Calculated properties

formula	symmetry	system	method	remark	mean atomic volume [A^3/atom]	measured
Al4N3P	P-43m	-	MS0	-	13	-
TiPtCoAl	F-43m	-	GGA-PBEsol	not the ground state	14	-
IrRh2Zn	I4/mmm	-	GGA-PBEsol	-	14	-
LiZnAsO4	I-4	-	r²SCAN	-	13	-
L10 CoFe	P4/mmm	-	PET-OMat-S (machine-learned potential)	-	10	CoFe (Pm-3m): volume = 11.66 Å³/atom (diffraction)
CuF3	R-3c	+2.4% biaxial strain in the (10-10) plane	PET-OMAD-S+D3(BJ) (machine-learned potential)	-	12	-
NaRb2TlI6	R-3	-	vdW-DF3-opt1	-	41	-
LiAg2Al3Te6	P31m	-	vdW-DF3-opt1	-	27	-
TiCd2Sn	P4/mmm	-	HSE	-	20	-
Mg2C3	C2/m	+3.6% uniaxial strain along [001]	HSE	-	11	-
NaCuHgSnSSe3	P1	-	LDA	-	25	-
AuHg2GaS4	I-42m	-	MS1	-	24	-
HfThI8	I-4m2	-	CAM-B3LYP+SOC	-	41	-
K2PbSnBi2	P3m1	-	PET-MAD-S 1.6 (machine-learned potential)	-	39	-
AlBF4	I-42m	-	GGA-PBEsol	doubtful: two programs disagree under PBEsol	15	-
Sr3AsBr3	Pm-3m	-	LDA	-	32	-
L11 PdAg	-	-	r²SCAN	-	16	-
MgBeGe2P4	I-4	-	MACE-MPA-0 (machine-learned potential)	-	20	-
ZnCdTe2	P-4m2	3 + 3 superlattice	GGA-PBEsol	-	31	-
V2CAsP	P2/m	-	r2SCAN+D3(BJ)	-	12	-
WMoSiGe3	Cm	-0.5% uniaxial strain along [100]	MACE-MPA-0 (machine-learned potential)	-	15	-
silver indium telluride	P-4m2	-	PET-OMat-S (machine-learned potential)	-	35	AgInTe2 (I-42d): volume = 33.02 Å³/atom (diffraction)
HgCd5S3Se3	P3m1	-	PET-OMat-S+D3(BJ) (machine-learned potential)	-	27	-
CrRh2	P63/mmc	-	LDA	-	13	-
ZrTiPtSe6	P3m1	-	BEEF-vdW	-	26	-
MoW3O12	Pm	-0.8% biaxial strain in the (001) plane	HSE	-	14	-
Al2BAs3	Imm2	-0.5% biaxial strain in the (100) plane	PBEsol+D3	-	19	-
NaLuBi2O6	R3	-	SevenNet-0 (machine-learned potential)	-	15	-
vanadium diselenide	R3m	at 4 GPa	HSE06+D3(BJ)	-	18	-
h-BN	P63/mmc	at 8 GPa	rev-vdW-DF2	-	8	BN (P63/mmc) at ambient pressure: volume = 9.04 Å³/atom (diffraction)
CuAgB2S2Se2	C2	-	PET-OMat-S (machine-learned potential)	-	17	-
MnPd7	Fm-3m	-	GGA-PBEsol	not the ground state	14	-